DFT results

| Crystal | Space group | Method | Electron-phonon coupling constant λ | experiment |
|---|---|---|---|---|
| MgPtAl2 | Cmcm | linear response in PBEsol | 0.33 | - |
| CaZnB2 | R3m | linear response in PBEsol | 0.52 | - |
| CaPd2P2 | I4/mmm | linear response in PBEsol | 0.42 | electron–phonon coupling constant 0.46 (single crystal, by McMillan's formula) |
| Ac3PdPt2Sn3 | P-62m | linear response in PBEsol | 0.26 | - |
| LiLuTl6 | Fm-3m | linear response in PBEsol | 0.80 | - |
| LaIr2B2C | I4/mmm | linear response in PBEsol | 0.33 | - |
| CaPt3As | P4/nmm | linear response in r2SCAN | 0.93 | - |
| K2Be3As3 | P-62m | linear response in PBEsol | 0.65 | - |
| YTe2 | P4/nmm | linear response in PBEsol | 0.46 | - |
| TiNb3 | Cmcm | linear response in PBEsol | 1.21 | - |
| Li2PdBi | F-43m | linear response in r2SCAN | 0.57 | - |
| LiCePd6 | Fm-3m | linear response in PBEsol | 0.21 | - |